Computed values

HSE06+BSE predicts that orthorhombic MoO₂F₂ [Pmc2₁] has a binding energy of the lowest direct exciton of 2.448 eV and an energy of the lowest bright exciton of 3.885 eV.
DFT-HSE06 predicts that monoclinic Ba₂PbGe [C2] has a volume of 38 Å³/atom.
MACE-MPA-0 (machine-learned potential) predicts that In4As3Sb [R3m] has a formation energy of -0.2 eV/atom.
DFT-r2SCAN gives cubic MgYAuAg [F-43m] a density of states within about 0.2 eV of the Fermi level of 0.580 states/eV per atom, a mean Fermi velocity of 6.358 10⁵ m/s, a shear modulus (Hill average) of 18.30 GPa, a Young's modulus (Hill average) of 51.12 GPa, an elastic constant C11 of 108.4 GPa and an elastic constant C12 of 69.95 GPa.
DFT-HSE06 gives tetragonal FrNa₂AsO₄ [I-42m] a calculated band gap of 4.8 eV.
PBEsol+D3(BJ) predicts that tetragonal SrC₂ (-4.5% biaxial strain in the (001) plane) has a volume of 17 Å³/atom. Experimentally, unstrained SrC2 (I4/mmm) has a volume of 19.09 Å³/atom (diffraction).
r2SCAN+D3(BJ)-ATM predicts that elpasolite Cs₂NaInBr₆ has a volume of 34 Å³/atom.
DFT-r2SCAN gives monoclinic Mg₂Hf₂AsP₃ [Pm] (at 1.5 GPa) (remark: without LO-TO splitting) a highest zone-center phonon of 339 cm-1.